Computed values

[PBE+U] Ca₄Ni₆SO₁₆ (space group #42): volume per atom = 15.0 Å3/atom
[PBEsol] Zn₂PF (space group #166): volume per atom = 14.6 Å3/atom
[MACE-MPA-0 (machine-learned potential)] In4PBi3 (space group Amm2), -0.5% uniaxial strain along [010]: volume per atom = 29.0 Å3/atom
[MACE-MPA-0 (machine-learned potential)] Zr3TaC4 (space group Pm-3m): volume per atom = 12.6 Å3/atom
[PET-OMat-S (machine-learned potential)] Magnéli phase V5O9 (space group P-1), +1.6% biaxial strain in the (001) plane: volume per atom = 10.9 Å3/atom [measured: unstrained V5O9 (P-1): volume = 10.09 Å³/atom (diffraction)]
[rev-vdW-DF2] Pb2CGe (space group P-4m2): volume per atom = 26.6 Å3/atom
[rev-vdW-DF2] W₃PtS₈ (space group #187): volume per atom = 18.2 Å3/atom
[rVV10] Nb₅P₆ (space group #193), under biaxial strain of +1.5% in the (0001) plane: volume per atom = 17.9 Å3/atom